Task: estimate the DFT-LDA result for Hf2PbGeO8 (space group #65).
Answer: atomic volume 11.9 Å³/atom

Task: estimate the GFN1-xTB (tight binding) result for B3GaP4 (space group #156) (remark: doubtful: the gap is so narrow that the bands may be crossed or inverted).
Answer: calculated minimum direct band gap 0.038 eV

Q: What does vdW-DF3-opt1 give for BiSBr (space group #156)?
A: The frequency of the lowest Γ-point optical mode (negative values denote imaginary frequencies) is 77.58 cm-1.

Q: What does MACE-MPA-0+D3(BJ) (machine-learned potential) give for chalcopyrite CuGaTe2 (space group I-42d) (remark: without LO-TO splitting)?
A: The ω_max(Γ) is 206 cm-1.

Q: What does PET-OMat-S (machine-learned potential) give for VCo2 (space group #71)?
A: The bulk modulus is 192 GPa.

Q: What does DFT (r2SCAN) give for InAl3P3As (space group #25) (+0.75% biaxial strain in the (001) plane) (remark: without LO-TO splitting)?
A: The ω_max(Γ) is 443 cm-1.

Q: What does DFT (r2SCAN) give for Cu3AgCl4 (space group #121) (remark: without LO-TO splitting)?
A: The ω_max(Γ) is 244 cm-1.

Task: estimate the rMGGAC result for MgAl2Se4 (space group #111) (remark: doubtful).
Answer: hole effective mass (harmonic mean over directions) 0.934 m0

Q: What does r2SCAN+D3(BJ) give for Zn4STe3 (space group #38)?
A: The atomic volume is 25.7 Å³/atom.

Task: estimate the PBEsol+DMFT result for WVS3Se (space group #156) (+1.5% biaxial strain in the (0001) plane).
Answer: largest persistent d-electron local moment in the paramagnet 0.551 μ_B, instantaneous d-shell moment (maximum over sites) 1.832 μ_B and quasiparticle mass renormalization 1.537

Task: estimate the DFT (r2SCAN) result for Sr4Sb2O (space group #107) (on the lattice of Sr4Bi2O) (remark: without LO-TO splitting).
Answer: ω_max(Γ) 275 cm-1

Task: estimate the WC result for Sc3CoAl3Ge2 (space group #189).
Answer: ΔEf -0.79 eV/atom

Q: What does r2SCAN-L give for V7Cr (space group #139)?
A: The average DOS within approximately ±0.2 eV of the Fermi level is 1.642 states/eV per atom.

Task: estimate the DFT (PBEsol) result for Hf3MoSi2 (space group #10).
Answer: atomic volume 17.0 Å³/atom

Task: estimate the PET-OMAD-S (machine-learned potential) result for Sn2Si2CGe3 (space group Cm).
Answer: VRH shear modulus G 39.36 GPa, Hill-averaged Young's modulus 100.5 GPa, VRH Poisson's ratio 0.277, empirical-model Hv 5.944 GPa, vL (polycrystal) 5.001 km s⁻¹ and S-wave velocity of the polycrystalline material 2.776 km s⁻¹

Task: estimate the r2SCAN+D3(BJ) result for Cs2SeI4 (space group #139) (+2.4% biaxial strain in the (001) plane, other dimensions held).
Answer: strain energy 3.313 meV per atom and ⟨σ∥⟩ (tension positive) 0.411 GPa

Task: estimate the evGW0@r2SCAN result for PtS2 (space group #166) (-3.6% biaxial strain in the (0001) plane, other dimensions held).
Answer: calculated minimum direct band gap 1.569 eV

Task: estimate the DFT (PBEsol) result for Ba2MgS2Br2 (space group #139).
Answer: ε∞ (isotropic average) 4.454, static refractive index n(0) averaged over directions 2.110 and birefringence (ne − no) -0.025

Task: estimate the DFT (r2SCAN) result for BaGe2O3 (space group Imma).
Answer: ΔEf -1.96 eV/atom

Task: estimate the DFT (PBEsol) result for SnSi3 (space group #63).
Answer: atomic volume 23.1 Å³/atom

Task: estimate the DFT (r2SCAN) result for Mg2YLu2In (space group #156).
Answer: average DOS within approximately ±0.4 eV of the Fermi level 0.694 states/eV per atom, maximum zone-centre vibrational frequency of the computational cell 244.2 cm-1 and E_mix (ref. Mg2Y3In and Mg2Lu3In, both P-3m1) -1.365 meV per atom

Q: What does DFT (r2SCAN) give for Cs4TlI4Cl (space group #79) (+1.6% uniaxial strain along [100])?
A: The atomic volume is 54.0 Å³/atom.

Task: estimate the hybrid DFT (HSE06) result for MnInAl (space group P42/mmc) (remark: not the ground state; doubtful; without LO-TO splitting).
Answer: ω_max(Γ) 279 cm-1

Q: What does MACE-MPA-0 (machine-learned potential) give for spinel CdIn2O4 (+1.2% biaxial strain in the (111) plane) (remark: without LO-TO splitting)?
A: The ω_max(Γ) is 559 cm-1.

Task: estimate the r2SCAN+D3(BJ)-ATM result for NaBiTi2O6 (space group #44).
Answer: atomic volume 11.4 Å³/atom

Task: estimate the r2SCAN+D3(BJ) result for NiPt2Se6 (space group #148).
Answer: atomic volume 19.8 Å³/atom

Task: estimate the DFT (PBEsol) result for KLi2As (space group #166).
Answer: atomic volume 23.2 Å³/atom

Task: estimate the PET-OMat-S (machine-learned potential) result for zinc-blende BeSe (space group #216) (+1.5% shear strain between [001] and [110]).
Answer: strain energy 0.774 meV per atom and shear stress component 0.974 GPa

Task: estimate the LAK result for fct CoPt (+2.4% uniaxial strain along [110], other dimensions held).
Answer: average DOS within approximately ±0.2 eV of the Fermi level 0.803 states/eV per atom, mean Fermi velocity ⟨vF⟩ 4.400 10⁵ m/s, spin polarization around the Fermi energy -65.80 %, maximum local spin moment 2.310 μ_B, strain energy 3.589 meV per atom and axial stress under uniaxial loading (tensile positive) 3.850 GPa
Experiment gives CoPt (P4/mmm) an ordered moment of 1.7 μB (for Co, on a powder).

Task: estimate the hybrid DFT (HSE06) result for NiAl4 (space group #166).
Answer: ΔEf -0.20 eV/atom

Task: estimate the DFT (r2SCAN) result for InAl4N5 (space group I-4m2) (remark: without LO-TO splitting).
Answer: ω_max(Γ) 828 cm-1

Task: estimate the SevenNet-l3i5 (machine-learned potential) result for LaPdAs (space group #194).
Answer: ΔEf -1.27 eV/atom